Simulation summary

BN (P-6m2) | HSE06@PBE | calculated E$_g$: 5.69 eV [lab value: optical gap 6.04 eV (deep-UV cryogenic micro-photoluminescence of the exciton)]
InAl$_2$P$_2$As(100) surface (Imm2, #44), 4.0 Å film | PBEsol | calculated E$_g$: 1.93 eV
Al$_3$GaO$_6$ (R3, #146) | PBEsol | calculated E$_g$: 4.79 eV [lab value: Al3GaO6 (alloy, R-3c): band gap 7.88 eV (film, XPS energy-loss onset)]
Ga2AlAs2Sb (Imm2), (010) surface, 8.3 Å film | PBEsol | calculated E$_g$: 0.68 eV
Pb$_2$Si$_2$Ge$_3$C (Fmm2, #42) | PBE | calculated E$_g$: 0.00 eV
AlBN$_2$(11$\bar{2}$0) surface (P3m1, #156), 5.7 Å film | HSE06 | calculated E$_g$: 3.44 eV
Ta2MoSi6 (C222), (001) surface, 19.6 Å film | r²SCAN+rVV10 | calculated E$_g$: 0.00 eV
Zr$_2$MoWO$_{10}$ (Cm, #8) | RPBE+U | calculated E$_g$: 0.92 eV
TiMoSi$_2$(110) surface (P2$_1$/m, #11), 9.2 Å film | PBEsol | calculated E$_g$: 0.00 eV
AsP (C2, #5), sheet, 3 layers | HSEsol | calculated E$_g$: 0.54 eV [lab value: bulk AsP (alloy, Cmce): band gap 0.23 eV (FTIR absorption)]
Sc3B5As4P4 (Pm) | r2SCAN | calculated E$_g$: 0.00 eV
PtPdGeSi (Pmc21), (010) surface, 12.3 Å film | r2SCAN | calculated E$_g$: 0.00 eV
WSSe (P-3m1), sheet, 4 layers | HSE06 | calculated E$_g$: 1.36 eV [lab value: WSSe (P3m1): optical gap 1.9 eV (film, 1 layer, 0 K, photoluminescence)]
GaAlN$_2$(100) surface (Pmn2$_1$, #31), 7.9 Å film | PBEsol | calculated E$_g$: 2.22 eV
Mo$_2$Pt$_3$Au$_3$ (P4mm, #99) | LDA | calculated E$_g$: 0.00 eV
hcp rhenium(0001) surface (P6$_3$/mmc, #194), 11.1 Å film | r2SCAN | calculated E$_g$: 0.00 eV [lab value: bulk Re (P63/mmc): band gap 0 eV (a metal, no gap)]